Simulation summary

optB88-vdW predicts that CoVSi2 (Pmmm) has a mean atomic volume of 12.1 Å3/atom.
r²SCAN gives BaLiTeF (P4/nmm) a mean atomic volume of 24.7 Å3/atom.
PBE+D3 predicts that rock-salt AgCl (Fm-3m) has a mean atomic volume of 21.1 Å3/atom. In the lab, it shows a volume of 21.33 Å³/atom (diffraction).
PBEsol gives hexagonal lithium peroxide (P63/mmc) (+0.5% uniaxial strain along [11-20]) a mean atomic volume of 8.0 Å3/atom. Experimentally, unstrained LiO (P63/mmc) has a volume of 8.37 Å³/atom (diffraction).
Tersoff (force field) gives ordered Si0.5Ge0.5 (P-3m1) (-3% uniaxial strain along [0001]) a mean atomic volume of 20.9 Å3/atom.
r2SCAN+D4 gives trigonal selenium (remark: doubtful: it relaxed to a cell whose proportions differ from the given one's by over 8%) a mean atomic volume of 27.4 Å3/atom. Experiment gives it a volume of 26.10 Å³/atom (diffraction).
PET-OMat-S (machine-learned potential) gives SnZn2O3 (Immm) a mean atomic volume of 12.5 Å3/atom.
rigid-ion Morse (force field) gives MgZn5O6 (P3m1) (-3% uniaxial strain along [1-100]) a mean atomic volume of 11.6 Å3/atom.
PBEsol predicts that Si2CGe (P-4m2) has a mean atomic volume of 14.9 Å3/atom.
EAM (force field) gives NiCu7 (C2/m) (+2.4% biaxial strain in the (001) plane) a mean atomic volume of 12.1 Å3/atom.
PBEsol gives cadmium metastannate (R32) (+2.25% uniaxial strain along [1-100]) a mean atomic volume of 13.0 Å3/atom.
PET-OMat-S (machine-learned potential) gives H2PbCo2As2O10 (C2/m) a mean atomic volume of 11.3 Å3/atom.
CHGNet 0.3.0 (machine-learned potential) gives fcc elemental silver a mean atomic volume of 18.0 Å3/atom. When it is measured, the volume is 17.05 Å³/atom (293 K, diffraction).
PBEsol gives CdAl4 (R-3m) (-1% uniaxial strain along [11-20]) a mean atomic volume of 17.4 Å3/atom.
r2SCAN+D3(BJ) predicts that lead metasilicate (Pm-3m) has a mean atomic volume of 10.0 Å3/atom. Experiment gives PbSiO3 (P2/c) a volume of 14.79 Å³/atom (diffraction).
MACE-MPA-0 (machine-learned potential) predicts that Ni8Ge3Si (Imm2) (at 6 GPa) has a mean atomic volume of 11.3 Å3/atom.
PBEsol predicts that ordered Ba0.5Ca0.5Zr0.5Ti0.5O3 (F-43m) has a mean atomic volume of 13.1 Å3/atom.
PET-OMAD-S (machine-learned potential) predicts that ordered Hf0.75Ti0.25O2 (Pmm2) has a mean atomic volume of 10.6 Å3/atom.
PBE+D3(BJ) gives NbMo3S8 (Pmm2) a mean atomic volume of 17.5 Å3/atom.
PET-MAD-S 1.6 (machine-learned potential) gives Lu2ScTl9 (P-3m1) a mean atomic volume of 25.3 Å3/atom.
PW91 gives ordered InP0.2Sb0.8 (R3m) a mean atomic volume of 34.8 Å3/atom.
SevenNet-l3i5 (machine-learned potential) predicts that ZrVSe4 (Pc) (+0.8% biaxial strain in the (001) plane) (remark: doubtful: it relaxed to a cell whose proportions differ from the given one's by over 8%) has a mean atomic volume of 21.5 Å3/atom.
SevenNet-0 (machine-learned potential) predicts that BeIn2P2S (P-6m2) has a mean atomic volume of 23.1 Å3/atom.
Stillinger-Weber (force field) predicts that ordered Cd0.5Zn0.5S (P3m1) (P3m1 order with 25% unlike pairs) has a mean atomic volume of 22.1 Å3/atom.